First-principles data

GaAlBAs3 in Cm by AFQMC → E_coh 3.849 eV per atom
CdHgSSe in P3m1 by Stillinger-Weber (force field) → bulk modulus 59 GPa
davemaoite (CaSiO3) in Pm-3m by PBEsol → hole effective mass (harmonic mean over directions) 0.867 m0
Zn2Si2As3P in C2 by r2SCAN → formation energy per atom -0.31 eV per atom
InB2N3 in P63/m, under an applied pressure of 2 GPa by rVV10 → calculated band-gap energy 1.87 eV
potassium gold hafnium telluride K2Au2HfTe4 in C222 by PBEsol → threshold energy for strong absorption (10 per micrometer) 1.516 eV, 589 nm reflectivity 38.24 %, n at 589 nm 3.501, imaginary part of the refractive index at 589 nm 1.554, n at 193 nm 1.705, imaginary part of the refractive index at 193 nm 1.920
Pd2Ni2GeTa in P4mm by LDA (remark: doubtful: it includes the strain energy of another functional's geometry) → formation energy per atom -0.23 eV per atom
niobium sulfide Nb3S5 in P1 by r2SCAN → V/N 18.4 A^3/atom
Rb2SbSeCl5 in I4mm, +3.38% shear strain between [110] and [001] by HSE06 → calculated lowest direct band-gap energy E_dir 1.176 eV, strain energy per atom 0.716 meV/atom, shearing stress (τ) 0.207 GPa
CO2 in P42/mnm, at 1 GPa by SCAN+rVV10 → electron effective mass m* 0.75 m0
RbCo3O6 in C2/m by MS-B86bl → calculated band-gap energy 0.00 eV
ordered Si0.5Ge0.4Sn0.1 in Imm2 by PET-OMat-S (machine-learned potential) → bulk modulus 68 GPa
CSe2 in Pa-3 by HSE06 → calculated band-gap energy 3.15 eV
Mg-Nb-Co-Ga compound MgNbCo4Ga2 in P4/mmm by MACE-MPA-0 (machine-learned potential) → lowest Γ-point phonon frequency excluding acoustic modes (imaginary reported as negative) 124.0 cm-1
Ti-Al compound TiAl2 in Pmmn, biaxial ε_∥ = -1.5%, (001) plane by PET-OMAD-S (machine-learned potential) → strain energy per atom 4.189 meV/atom, average in-plane stress (σ_xx + σ_yy)/2 (tensile > 0) -2.797 GPa
barium yttrium silver oxide Ba2YAgO4 in P4/mmm, under an applied pressure of 5 GPa by rSCAN → V/N 19.0 A^3/atom
SnZn4S3Se2 in Imm2 by PET-OMat-S (machine-learned potential) → V/N 23.9 A^3/atom
Ge2HfSiO8 in Pmmm by MACE-MPA-0+D3(BJ) (machine-learned potential) → lowest Γ-point phonon frequency excluding acoustic modes (imaginary reported as negative) 91.31 cm-1
Sr3Sc2O7 in I4/mmm, -0.75% biaxial strain in the (001) plane by SOGGA → DOS within ~0.4 eV of E_F 0.878 states/eV per atom, strain energy per atom 1.364 meV/atom, average in-plane stress (σ_xx + σ_yy)/2 (tensile > 0) -1.875 GPa
P3-type NaVS2, +2% uniaxial strain parallel to [11-20] by SevenNet-0 (machine-learned potential) (remark: not the ground state) → strain energy per atom 1.116 meV/atom, uniaxial stress σ (positive in tension) 0.994 GPa
C10H12N2 in P21/c, at 2 GPa by r2SCAN+D3(BJ) → hole effective mass (harmonic mean over directions) 1.508 m0
nickel sulfide Ni5S in C2/m by PBEsol → DOS within ~0.2 eV of E_F 1.187 states/eV per atom, modulus of rigidity (Hill average) 68.81 GPa, Hill-averaged Young's modulus 185.9 GPa, Poisson's ratio from the Hill-averaged bulk and shear moduli 0.351, aggregate compressional wave velocity V_P 5.917 km s⁻¹, transverse sound velocity v_t of the polycrystalline aggregate 2.835 km s⁻¹
strontium zirconium ruthenium oxide Sr2ZrRuO6 in Fm-3m by MACE-MPA-0 (machine-learned potential) → bulk modulus 158 GPa
Y-Pt-Ga compound Y4PtGa3 in Imm2 by r2SCAN+SOC → DOS within ~0.2 eV of E_F 0.612 states/eV per atom
Mn-Co compound Mn3Co in I4/mmm by vdW-DF2 (remark: doubtful: it includes the strain energy of another functional's geometry) → formation energy per atom 0.11 eV per atom
molybdenum germanide MoGe2 in P6222 by PBEsol → V/N 14.9 A^3/atom; vs experiment: MoGe2 (Pnma): volume 15.65 Å³/atom (diffraction)
InAlSbAs in P3m1 by r2SCAN → calculated band-gap energy 0.35 eV
KScTe2 in R-3m by LDA → calculated lowest direct band-gap energy E_dir 1.160 eV
SrCaSi4O10 in P1 by r2SCAN → formation energy per atom -3.12 eV per atom
barium lead titanium oxide Ba2Pb4TiO8 in I4/mmm by MACE-MPA-0 (machine-learned potential) → elastic modulus C44 34.23 GPa, Poisson's ratio from the Hill-averaged bulk and shear moduli 0.309, aggregate compressional wave velocity V_P 4.253 km s⁻¹, transverse sound velocity v_t of the polycrystalline aggregate 2.235 km s⁻¹, Debye temperature derived from elastic moduli 278.9 K
Cr-Co compound Cr2Co3 in I4/mmm, under an applied pressure of 10 GPa by PBEsol (remark: doubtful) → spin polarization P close to the Fermi level -11.19 %, maximum local spin moment 0.202 μ_B
MoPd2Cu in I4/mmm by r2SCAN-L → DOS within ~0.2 eV of E_F 0.818 states/eV per atom, Fermi velocity averaged over the Fermi surface 2.927 10⁵ m/s